Computed values

crystal & space group & system & measured & method & result \\
\hline
β-Ga$_{2}$O$_{3}$ & C2/m & - & volume = 10.44 Å³/atom (273 K, diffraction) & PET-OMat-S (machine-learned potential) & volume 11.0 Å³ per atom \\
tetragonal SrHfO3 & I4/mcm & Bi substituting for Sr, 1 in 8 & - & DFT-PBE & net spin magnetisation per cell 1 μB; maximum atom-resolved spin moment 0.223 μB \\